## CoPdSb2 (P-3m1, No. 164)
r2SCAN+rVV10 results
cell volume per atom: 18.2 A^3/atom

## K2MnCl6 (Fm-3m, No. 225)
r2SCAN results
cell volume per atom: 25.3 A^3/atom
expt.: volume = 24.92 Å³/atom (diffraction)

## YZrAs (P4/nmm)
PET-OMAD-S (machine-learned potential) results
cell volume per atom: 21.6 A^3/atom

## Ti3Co4Al (Fmmm)
PET-OMat-S (machine-learned potential) results
cell volume per atom: 12.9 A^3/atom

## ScPt4Au (F-43m)
PBEsol results
cell volume per atom: 16.7 A^3/atom

## Mg2LaPt2 (Fmmm, No. 69)
PBEsol results
cell volume per atom: 20.7 A^3/atom

## CaY2Se4 (Imma, No. 74)
PBEsol results
cell volume per atom: 27.3 A^3/atom

## NbRh (P21/m, No. 11)
PBEsol results
cell volume per atom: 15.5 A^3/atom
expt.: NbRh (P4/mmm): volume = 15.38 Å³/atom (diffraction)

## TaWS3Se (Cm, No. 8)
rVV10 results
cell volume per atom: 19.9 A^3/atom

## SrZnGa3 (Fmm2)
PET-OMat-S (machine-learned potential) results
cell volume per atom: 21.4 A^3/atom

## SrYSe2F (P4/nmm, No. 129)
PET-MAD-S 1.6+D3(BJ) (machine-learned potential) results
cell volume per atom: 23.9 A^3/atom

## Hg4PoTe3 (Pm-3m, No. 221)
PET-MAD-S 1.6 (machine-learned potential) results
cell volume per atom: 28.8 A^3/atom

## Th2N2Se (P-3m1, No. 164)
MACE-MPA-0 (machine-learned potential) results
cell volume per atom: 20.5 A^3/atom

## Ni5Ag3 (Fmmm)
EAM (force field) results
cell volume per atom: 13.8 A^3/atom

## ScHfZrTi5 (Amm2, No. 38)
PBEsol results
cell volume per atom: 18.7 A^3/atom

## Mg2Sc3Pd4 (P-3m1, No. 164)
r2SCAN+SOC results
cell volume per atom: 17.7 A^3/atom